First-principles data

| Crystal | Space group | Case | Method | Remark | Result | measured |
|---|---|---|---|---|---|---|
| In$_2$Ga$_3$P$_3$As$_2$ | Cm, monoclinic | - | PBE | - | a-axis lattice constant 13.55 Å; b lattice parameter 4.087 Å; cell length c 9.990 Å | - |
| 2H-aluminum nitride(10$\bar{1}$0) slab | - | 16.3 Å thick | BLYP | doubtful: it includes the strain energy of another functional's geometry | surface energy per unit area 2.21 J/m^2 | - |
| zinc blende cupric oxide | - | N atom occupying an O lattice site, 12.5% N-doped | BLYP | - | mean density of states in a window of roughly ±0.4 eV centred on E$_F$ 1.002 states/eV per atom | - |
| Pb$_6$Se$_2$STe$_3$ | Cm, monoclinic | - | PET-MAD-S 1.6 (machine-learned potential) | - | formation energy per atom -0.59 eV per atom | - |
| TaSnSe4 | P2/m | sheet, 1 layer | PBE+D3(BJ) | - | electron work function 5.27 eV | - |
| NbWMoSi$_6$(100) slab | Fmm2, orthorhombic | 9.1 Å thick | r²SCAN | doubtful: it includes the strain energy of another functional's geometry | surface energy per unit area 2.23 J/m^2 | - |
| ScAlN$_2$ | C2/m, monoclinic | Cd atom occupying an Al lattice site, biaxially strained by +1% in the (11$\bar{2}$0) plane ({110} in cubic notation), 25% replaced by cadmium | RPBE | - | calculated widest DOS gap near the Fermi level E$_F$ 0.966 eV; calculated highest occupied to lowest unoccupied eigenvalue gap 0.000 eV | - |
| BiSbTe$_3$ | P2$_1$/m, monoclinic | 2D slab, 1L nanosheet | PBE+D3(BJ) | - | nearest-neighbor distance averaged over all atoms 3.024 Å; vertical distance between the top and bottom atoms 7.509 Å; a-axis lattice constant 4.287 Å; b lattice parameter 7.435 Å | - |
| In$_2$Ga$_4$PAs$_5$ | Pmm2, orthorhombic | Zn atom occupying a Ga lattice site (next to 3 As and 1 P), 1 in every 8 substituted | PBEsol | - | a-axis lattice constant 4.063 Å; b lattice parameter 12.26 Å; cell length c 5.742 Å; mean distance between the dopant and its 4 nearest neighbours 2.413 Å; relative variation of the volume per atom -0.408 % | - |
| HfZrTiN3 | P3m1 | - | PET-MAD-S 1.6 (machine-learned potential) | - | elastic stiffness constant C$_{44}$ 177.2 GPa; polycrystalline Poisson's ratio ν (Hill average) 0.238 | - |
| LaOBiSe$_2$ | - | 2D slab | PBE | - | nearest-neighbor distance averaged over all atoms 2.616 Å; vertical distance between the top and bottom atoms 12.13 Å; a-axis lattice constant 4.125 Å; average distance between each Se atom and its closest neighbour 2.816 Å | - |
| ScCu$_2$AlO$_4$(11$\bar{2}$0) slab | P$\bar{3}$m1, trigonal | 7.5 Å thick | LDA | - | ionization potential (IP) 4.53 eV | - |
| GeSi5N8 | I-4 | neutral N vacancy (next to 1 Ge and 2 Si), 28-atom cell | PBEsol | - | net spin magnetic moment per cell 0.999 μ_B; max. atomic spin moment m$_s$ 0.160 μ_B | - |
| calcium oxide | - | (001) thin film, approximately 14 Å thick | PBEsol | - | a-axis lattice constant 3.377 Å; nearest-neighbor distance averaged over all atoms 2.356 Å; vertical distance between the top and bottom atoms 11.88 Å | - |
| BiSbTeSe2 | R3m | - | LDA | - | average volume per atom 27.8 Å³/atom | - |
| titanium dioxide(001) slab | Pnma, orthorhombic | 4.5 Å thick | PBEsol | - | nearest-neighbor distance averaged over all atoms 1.851 Å; extent of the slab's atomic coordinates along the surface normal 3.239 Å; minimum nearest-neighbour distance 1.803 Å | - |
| MgNi$_2$P | Pnma, orthorhombic | - | PBEsol | - | a-axis lattice constant 6.382 Å; b lattice parameter 6.279 Å; cell length c 4.970 Å; ρ$_{calc}$ 5.758 g cm⁻³; nearest-neighbor distance averaged over all atoms 2.319 Å; minimum nearest-neighbour distance 2.227 Å | a = 6.477, b = 6.364, c = 5.001 Å (Guinier X-ray powder diffraction, on the paper's own axes) |
| Na$_3$SbSeS$_3$ | R3m, rhombohedral | Mo atom occupying a Sb lattice site, 1 in every 4 substituted | PBE | - | net spin magnetic moment per cell 1 μ_B; max. atomic spin moment m$_s$ 0.519 μ_B | - |
| PdNb2S6 | C2/m | sheet, 2 layers | rev-vdW-DF2 | - | mean density of states in a window of roughly ±0.2 eV centred on E$_F$ 0.173 states/eV per atom | - |
| AuCuSn$_2$(11$\bar{2}$0) slab | P$\bar{6}$m2, hexagonal | 8.6 Å thick | PBE | - | mean density of states in a window of roughly ±0.2 eV centred on E$_F$ 0.385 states/eV per atom | - |
| CoNi2S4 | Fddd | Bi substituting for Co, 1 in 4 | RPBE | - | mean density of states in a window of roughly ±0.4 eV centred on E$_F$ 0.593 states/eV per atom | - |
| galena (lead sulfide) | - | (110)-oriented surface, 12.5 Å thick | HSEsol | - | electron affinity 3.42 eV | PbS (Fm-3m): electron affinity = 4.6 eV (300 K) |
| Co$_3$Fe(111) slab | Pm$\bar{3}$m, cubic | 4.0 Å thick | PBEsol | - | nearest-neighbor distance averaged over all atoms 2.394 Å; extent of the slab's atomic coordinates along the surface normal 1.965 Å; minimum nearest-neighbour distance 2.388 Å | - |
| Zr$_3$SnGeC$_3$ | R3m, rhombohedral | - | PBE | - | calculated band-gap energy 0.00 eV | - |
| Ir | - | (111) film, about 11 Å thick, with Ru for the outermost Ir | RPBE | - | electron work function 4.95 eV | - |
| Ta2Si | I4/mcm | (101) surface, 5.8 Å film | PBEsol | - | nearest-neighbor distance averaged over all atoms 2.556 Å; extent of the slab's atomic coordinates along the surface normal 4.189 Å; minimum nearest-neighbour distance 2.496 Å | - |
| cubic Laves phase Be$_2$Cu | - | - | PBE | - | mean density of states in a window of roughly ±0.4 eV centred on E$_F$ 0.165 states/eV per atom | - |
| indium nitride | F$\bar{4}$3m, cubic | - | PBE | doubtful: it includes the strain energy of another functional's geometry | formation energy per atom 0.01 eV per atom | InN (P63mc): formation enthalpy = -17 kJ/mol |
| Ba$_4$ZrSn$_3$P$_4$Cl$_4$ | - | 2D slab | PBE | doubtful: it includes the strain energy of another functional's geometry | formation energy per atom -1.12 eV per atom | - |
| NbMoN$_2$(11$\bar{2}$0) slab | P$\bar{6}$m2, hexagonal | 4.4 Å thick | PBEsol | - | surface energy per unit area 2.17 J/m^2 | - |
| Cd$_2$SeTe(11$\bar{2}$0) slab | P3m1, trigonal | 8.9 Å thick | PBEsol | - | ionization potential (IP) 5.59 eV | - |
| NiAg | R-3m | (10-10) surface, 6.2 Å film | PBEsol | - | calculated band-gap energy 0.00 eV | - |